Pb3SnSTe3 in R3m, No. 160, +1% uniaxial strain along [0001]
functional: PET-OMAD-S (machine-learned potential)
remark: without LO-TO splitting
highest phonon wavenumber at q = 0 (without LO–TO splitting): 181 1/cm

MgZn2O3 in P3m1, No. 156
functional: PET-OMAD-S (machine-learned potential)
remark: without LO-TO splitting
highest phonon wavenumber at q = 0 (without LO–TO splitting): 575 1/cm

Sc2Te in P63mc
functional: MACE-MPA-0 (machine-learned potential)
remark: without LO-TO splitting
highest phonon wavenumber at q = 0 (without LO–TO splitting): 186 1/cm

A-lanthana, -1.5% uniaxial strain along [11-20]
functional: DFT-r2SCAN
remark: without LO-TO splitting
highest phonon wavenumber at q = 0 (without LO–TO splitting): 443 1/cm
expt.: unstrained La2O3 (P-3m1): highest zone-centre phonon 408 cm⁻¹ (single crystal, Raman spectroscopy)

ScPb in Cmcm, No. 63
functional: DFT-PBEsol
remark: without LO-TO splitting
highest phonon wavenumber at q = 0 (without LO–TO splitting): 205 1/cm

PbSnAs2 in I-42d, No. 122, on the lattice of CdSnAs2
functional: PET-OMat-S (machine-learned potential)
remark: without LO-TO splitting
highest phonon wavenumber at q = 0 (without LO–TO splitting): 233 1/cm

Nb2Ti2CN3 in Pm, No. 6
functional: DFT-PBEsol
remark: without LO-TO splitting
highest phonon wavenumber at q = 0 (without LO–TO splitting): 679 1/cm

BaMoPO6 in P312, No. 149
functional: DFT-PBEsol
remark: not the ground state; without LO-TO splitting
highest phonon wavenumber at q = 0 (without LO–TO splitting): 769 1/cm

CaNi3Al2 in P6/mmm, No. 191, at 2 GPa
functional: DFT-r2SCAN
remark: without LO-TO splitting
highest phonon wavenumber at q = 0 (without LO–TO splitting): 401 1/cm

WAlO4 in C2/m, No. 12, +1% biaxial strain in the (010) plane, other dimensions held
functional: PET-OMat-S+D3(BJ) (machine-learned potential)
remark: doubtful; without LO-TO splitting
highest phonon wavenumber at q = 0 (without LO–TO splitting): 813 1/cm

calcium metatantalate (CaTa2O6) in C2/m, No. 12
functional: DFT-r2SCAN
remark: without LO-TO splitting
highest phonon wavenumber at q = 0 (without LO–TO splitting): 863 1/cm

C2BiO3 in C2/m, No. 12, -2.4% biaxial strain in the (100) plane, other dimensions held
functional: HSE06+D3
remark: without LO-TO splitting
highest phonon wavenumber at q = 0 (without LO–TO splitting): 1909 1/cm

CdZn4Te5 in R3m, No. 160
functional: HISS
remark: without LO-TO splitting
highest phonon wavenumber at q = 0 (without LO–TO splitting): 202 1/cm

GaAlB2P4 in Pm, No. 6, -2.4% biaxial strain in the (100) plane
functional: DFT-PBEsol
remark: without LO-TO splitting
highest phonon wavenumber at q = 0 (without LO–TO splitting): 743 1/cm

IrIn6 in P4/mmm, -3% biaxial strain in the (110) plane
functional: PET-MAD-S 1.6 (machine-learned potential)
remark: without LO-TO splitting
highest phonon wavenumber at q = 0 (without LO–TO splitting): 178 1/cm

In3Ga5Se5S3 in P3m1, No. 156
functional: r2SCAN+D3(BJ)
remark: without LO-TO splitting
highest phonon wavenumber at q = 0 (without LO–TO splitting): 321 1/cm